Within PBEsol, Sn2GeSiO8 in C2 (remark: doubtful: it includes the strain energy of another functional's geometry) is found to have an enthalpy of formation of -1.77 eV per atom. Antimony at the tellurium position in a sheet of InTeI (25% Sb doping) was studied in LDA (remark: doubtful), where its total magnetization of the cell equals 0.117 μB and its highest spin magnetic moment among all atomic sites equals 0.034 μB. Within SevenNet-0 (machine-learned potential), a neutral sulfur-on-selenium antisite defect in trigonal Pb3S2Se in #164 (36-atom host supercell, chemical potentials taken from the elemental phases) is found to have a formation energy E_f of 0.07 eV. The (110) face of L10 FeNi in #123 (t_film = 3.5 Å) was studied in RPBE (remark: doubtful: it includes the strain energy of another functional's geometry), where its surface formation energy equals 2.00 J m⁻². Within PBE, cubic Ga4PN3 in #215 (remark: doubtful: it includes the strain energy of another functional's geometry) is found to have a ΔH_mix relative to GaP (F-43m) and GaN (F-43m) of 187.4 meV atom⁻¹. The (001) face of delta-HfN (t_film = 18.2 Å) was studied in rev-vdW-DF2, where its WF equals 2.71 eV. Experiment gives HfN (Fm-3m) a work function of 3.7 eV. A neutral H interstitial in BaSrNb2O6 in P4/mmm (30-atom cell) was studied in PBE, where its density of states within about 0.4 eV of the Fermi energy equals 0.246 states/eV per atom. Within LDA, chlorine at the sulfur position (site 3 of 5) in trigonal Sn3S5Se in #156 (20% Cl doping) is found to have a calculated energy gap between occupied and unoccupied states of 0.000 eV and a calculated widest band gap in the vicinity of the Fermi level of 0.226 eV. The (10-10) face of rhombohedral ordered Ta0.5Nb0.5C in #166 (t_film = 4.6 Å) was studied in vdW-DF-cx (remark: doubtful: it includes the strain energy of another functional's geometry), where its surface formation energy equals 4.03 J m⁻². Within PBEsol+D3(BJ), trigonal Al3PAs2 in #156 is found to have a calculated widest band gap in the vicinity of the Fermi level of 1.290 eV and a calculated energy gap between occupied and unoccupied states of 1.290 eV. cubic CuCo3 in #221 was studied in MEAM (force field), where its transverse acoustic velocity vT in polycrystalline form equals 3.018 km/s and its Debye temperature from elastic constants equals 446.4 K. Within PBE+D3(BJ), a sheet of Bi2Te3 in R-3m (1 layer) is found to have a VBM depth below vacuum of 5.36 eV. Measurements on Bi2Te3 (R-3m) find an ionisation energy of 5.3 eV (photoemission threshold). A neutral zinc-on-selenium antisite defect in wurtzite ZnSe (supercell of 36 atoms, under zinc-rich conditions) was studied in PBE, where its formation energy E_f equals 2.84 eV. The (0001) surface of Pb3Sn in P63/mmc (8.5 Å film) was studied in PW91, where its WF equals 3.87 eV. Within r2SCAN+D3(BJ), phosphorus at the boron position in rhombohedral ThB2C in #166 (1/12 substitution) is found to have a density of states within about 0.4 eV of the Fermi energy of 0.306 states/eV per atom. monoclinic Sc4YN5 in #12 was studied in PET-OMat-S (machine-learned potential), where its enthalpy of formation equals -1.90 eV per atom. trigonal Al6As2PSb3 in #157 was studied in SCAN, where its electron band mass equals 0.15 m_e. Within PBE, a neutral vacant sulfur site (next to 1 Mo and 2 Re) in a sheet of ReMoS4 (36-atom host supercell, chemical potentials taken from the elemental phases) (remark: doubtful: it includes the strain energy of another functional's geometry) is found to have a formation energy E_f of 0.60 eV. A 2D sheet of hexagonal ordered AlSe0.5S0.5 in #186 (3-layer) was studied in HSE06 (remark: doubtful), where its VBM depth below vacuum equals 6.17 eV. A (110) slab of GaSb (around 9 angstroms thick, outermost antimony swapped out for nitrogen) was studied in PBE, where its WF equals 4.65 eV. N substituting for O (next to 2 Ge and 1 W) in WGe2SiO8 in Immm (12.5% N) was studied in PBE (remark: doubtful), where its density of states within about 0.4 eV of the Fermi energy equals 0.207 states/eV per atom. Within r2SCAN, orthorhombic Na4K4O2ICl3 in #38 is found to have an electron band mass of 0.43 m_e. Within PBE, the (010) face of monoclinic PtCoTi2Si2 in #11 (t_film = 7.4 Å) is found to have a WF of 4.31 eV. monoclinic SnGeSi6C8 in #8 was studied in PBE+rVV10L (remark: doubtful: it includes the strain energy of another functional's geometry), where its enthalpy of formation equals 0.01 eV per atom. orthorhombic ZrGeTe4 in #36 was studied in PBE, where its calculated bandgap energy equals 0.43 eV. As measured, ZrGeTe4 (Cmc21) has a band gap of 0.5 eV (photoresponse onset). monoclinic Ga3In2As4Sb in #8 was studied in PBEsol, where its smallest interatomic separation equals 2.453 Å. Within LDA, monoclinic PtZrS2Te2 in #6 is found to have a density of states within about 0.2 eV of the Fermi energy of 0.210 states/eV per atom. The (11-20) surface of Mg2Zn2S3Se in P3m1 (7.9 Å film) was studied in PBEsol, where its average nearest-neighbor distance ⟨dNN⟩ equals 2.332 Å, its separation of the film's two opposite outermost atomic planes equals 6.485 Å and its smallest interatomic separation equals 2.235 Å. Within MACE-MPA-0 (machine-learned potential), triclinic Al3Zn2 in #2 (remark: doubtful) is found to have a mean atomic volume of 16.1 Å³/atom. A neutral selenium-on-tellurium antisite defect (site 2 of 2) in trigonal GaIn5Te2Se4 in #156 (36-atom host supercell, chemical potentials taken from the elemental phases) was studied in PBE+D3(BJ), where its formation energy E_f equals -0.56 eV. Within HSE06@PBE, a neutral vacant oxygen site (site 3 of 4) in orthorhombic ordered Sn0.75Ge0.25O2 in #47 (supercell size: 24 atoms) is found to have a calculated widest band gap in the vicinity of the Fermi level of 1.508 eV and a calculated energy gap between occupied and unoccupied states of 1.508 eV. rhombohedral Sn2SO3 in #166 was studied in HSE06@PBE, where its calculated bandgap energy equals 3.04 eV.